According to vdW-DF-C09, tetragonal HfPd₈ intermetallic (I4/mmm) has a volume per atom of 15.0 Å3/atom.
According to PET-OMat-S (machine-learned potential), orthorhombic barium calcium mercury phosphide (BaCaHgP₂) (Cmc2₁) has a volume per atom of 26.9 Å3/atom.
At the PBEsol level, hexagonal Zr₃Ti₃Pb₂ intermetallic (P6̄m2) shows a volume per atom of 20.1 Å3/atom.
At the TM level, tetragonal HgBeGe₂P₄ (I4̄) shows a volume per atom of 19.4 Å3/atom.
According to PET-OMat-S (machine-learned potential), HfTi2Pt4Sb4 (Aem2) has a volume per atom of 22.3 Å3/atom.
According to PET-OMAD-S (machine-learned potential), orthorhombic AlHf₇C₂N₂ (Pmm2) (biaxially strained by +3% in the (001) plane) has a volume per atom of 15.7 Å3/atom.
According to PBEsol, monoclinic rhodium lead sulfide (RhPbS) (P2₁/c) has a volume per atom of 19.4 Å3/atom.
According to PET-MAD-S 1.6+D3(BJ) (machine-learned potential), hexagonal Bi₂Si₃O₉ (P6₃/m) (P = 8 GPa) has a volume per atom of 12.3 Å3/atom.
At the PET-OMat-S (machine-learned potential) level, monoclinic hafnium zirconium palladium germanide (Hf₃ZrPd₄Ge₄) (Pm) shows a volume per atom of 17.1 Å3/atom.
At the SevenNet-l3i5 (machine-learned potential) level, orthorhombic UAu₂ intermetallic (Cmmm) (biaxially strained by +1% in the (001) plane) shows a volume per atom of 20.8 Å3/atom. Experimentally, unstrained UAu2 (P-3m1) has a volume of 20.30 Å³/atom (diffraction).
At the r2SCAN level, CdMgTiSe4 (I-4) shows a volume per atom of 27.8 Å3/atom.
At the LDA level, tetragonal FeIr₄In₃ intermetallic (P4/mmm) (biaxially strained by +1.2% in the (001) plane) shows a volume per atom of 15.5 Å3/atom.
According to PBEsol, trigonal TiTaNbMo₆ intermetallic (P312) has a volume per atom of 15.8 Å3/atom.
At the PET-OMAD-S+D3(BJ) (machine-learned potential) level, TiZr2S5Se (Cm) (-0.75% biaxial strain in the (001) plane) shows a volume per atom of 19.5 Å3/atom.
At the r2SCAN level, Cs2KAsF6 (Fm-3m) shows a volume per atom of 19.6 Å3/atom.
According to r2SCAN, orthorhombic Hf₄TiMo intermetallic (Amm2) (P = 2 GPa) has a volume per atom of 20.0 Å3/atom.